Computed values

trigonal IrCo$_5$Ni$_4$ [P3m1]; DFT-PBEsol; cell volume per atom: 11.0 Å3/atom
monoclinic Ag$_2$VGaO$_4$ [C2/m]; vdW-DF2; density of states N(E) averaged over approximately E$_F$ ± 0.4 eV: 0.360 states/eV per atom; largest local spin magnetic moment μ$_{spin}$: 1.532 Bohr magnetons
trigonal ThCu$_2$As$_2$ [P$\bar{3}$m1]; DFT-r2SCAN; ρ: 8.528 g/cm³; avg. NN distance r$_{NN}$: 2.570 Å; cell length a: 4.152 Å; c-axis lattice parameter: 6.639 Å; average distance from the As site to its 4 nearest neighbors: 2.478 Å
monoclinic C$_5$FeS$_5$ [C2/c]; rev-vdW-DF2; direction-averaged hole mass m$_h$ (harmonic mean): 1.965 m₀
Ti3AlC2 [P63/mmc], +1.5% shear strain between [1-100] and [0001]; PET-OMat-S (machine-learned potential); strain energy: 1.024 meV/atom; τ$_{shear}$: 1.701 GPa
Hf2Ag5 [I4/mmm]; WC (remark: doubtful: it includes the strain energy of another functional's geometry); enthalpy of formation: -0.05 eV per atom
orthorhombic Mn$_5$Fe$_6$Si [Immm]; MACE-MPA-0 (machine-learned potential); lowest zone-center optical phonon frequency (negative if imaginary): 78.14 cm-1
hexagonal TiMoN$_2$ [P6$_3$/mmc]; DFT-PBEsol; elastic stiffness coefficient c$_{33}$: 746.7 GPa; elastic stiffness coefficient c$_{44}$: 236.9 GPa; ν$_{VRH}$: 0.238; isotropic aggregate V$_P$: 9.109 km s⁻¹; polycrystalline shear wave velocity: 5.341 km s⁻¹; elastic Debye temperature θ$_D$: 828.3 K
HfZr2SiC4 [P3m1], at 10 GPa; SevenNet-l3i5 (machine-learned potential); cell volume per atom: 14.2 Å3/atom
hexagonal ordered W$_{0.5}$Mo$_{0.5}$S$_2$ [P$\bar{6}$m2]; rev-vdW-DF2; enthalpy of formation: -1.00 eV per atom
tetragonal Cs$_3$TeO$_4$F [I4/mcm]; MVS; calculated band-gap energy: 4.03 eV
trigonal HfSn$_2$SSe$_5$ [P3m1], +1.5% axial strain in the [1$\bar{1}$00] direction; vdW-DF; direction-averaged hole mass m$_h$ (harmonic mean): 0.613 m₀
orthorhombic AsBi$_3$Se$_2$Te$_4$ [Imm2]; DFT-r2SCAN; ρ: 7.469 g/cm³; avg. NN distance r$_{NN}$: 2.986 Å; cell length a: 4.223 Å; lattice constant b: 6.228 Å; c-axis lattice parameter: 23.16 Å; average distance from the As site to its 6 nearest neighbors: 3.029 Å
Ba2Sr2Se3Te [I4/mmm], at 6 GPa; TM; electron effective mass m*: 0.35 m₀
β-W-type Nb$_3$In, +1.5% axial strain in the [110] direction; DFT-PBEsol; cell volume per atom: 18.2 Å3/atom [experimental value: unstrained Nb3In (Pm-3n): volume 18.64 Å³/atom (diffraction)]
trigonal NiAuAgIn$_2$ [P3m1]; PET-OMat-S (machine-learned potential); Hill shear modulus: 19.11 GPa; Hill-averaged Young's modulus: 53.34 GPa; elastic stiffness coefficient c$_{11}$: 108.2 GPa; elastic stiffness coefficient c$_{12}$: 84.02 GPa; elastic stiffness coefficient c$_{13}$: 58.23 GPa; elastic stiffness coefficient c$_{33}$: 151.9 GPa